Experimentally, Fe (Fm-3m) has a volume of 11.58 Å³/atom (diffraction). Calculations on Fe (Fm-3m) with LDA (remark: doubtful) yield a V/N of 9.6 Å³/atom.

With PET-OMAD-S (machine-learned potential), we obtain for Hf2ZrTiO8 (R3m) (under an applied pressure of 6 GPa) a V/N of 10.1 Å³/atom.

Calculations on LiCuAg6O4 (C2) with MACE-MPA-0+D3(BJ) (machine-learned potential) yield a minimum optical phonon frequency ω_min at the Γ point (imaginary modes negative) of 46.86 cm^-1.

With SevenNet-l3i5 (machine-learned potential), we obtain for Bi2CTe (Cm) a ΔHf of 0.76 eV per atom.